{"formula": "rhombohedral silver chromium disulfide (AgCrS2)", "sg": "R3m", "case": "(0001) biaxial strain, ε = -1%", "xc": "PBEsol", "largest single-site spin moment (m_max) [μ_B]": 2.579, "strain energy per atom [meV per atom]": 1.351, "mean in-plane normal stress in the tension-positive convention [GPa]": -1.255, "expt.": "AgCrS2 (R3m): ordered moment 2.66 μB (for Cr, at 1.5 K, by neutron diffraction, on a powder)"}
{"formula": "TiSiC2", "sg": "P63mc", "case": "+1.5% biaxial strain in the (0001) plane", "xc": "PBEsol", "remark": "without LO-TO splitting", "highest phonon wavenumber at q = 0 (without LO–TO splitting) [cm-1]": 787}
{"formula": "monoclinic Ru2GaP", "sg": "P21", "xc": "MACE-MPA-0 (machine-learned potential)", "bulk modulus K [GPa]": 166}
{"formula": "orthorhombic MgAl3", "sg": "Cmmm", "case": "(001) biaxial strain, ε = -3%", "xc": "r2SCAN", "remark": "doubtful", "strain energy per atom [meV per atom]": 15.35}
{"formula": "pyrite-type RuS2", "sg": "Pa-3", "xc": "r2SCAN", "bulk modulus K [GPa]": 183}
{"formula": "cubic AgCu2Ni", "sg": "F-43m", "case": "keeping the AgCu2Al lattice", "xc": "LDA (VWN)", "magnetic moment [μ_B/atom]": 0.00}
{"formula": "orthorhombic SrCaHf2O6", "sg": "Imm2", "xc": "LDA", "volume [Å3/atom]": 12.6}
{"formula": "zircon-type LuVO4", "sg": "I41/amd", "xc": "PBE", "remark": "doubtful: it includes the strain energy of another functional's geometry", "ΔEf [eV/atom]": -2.91}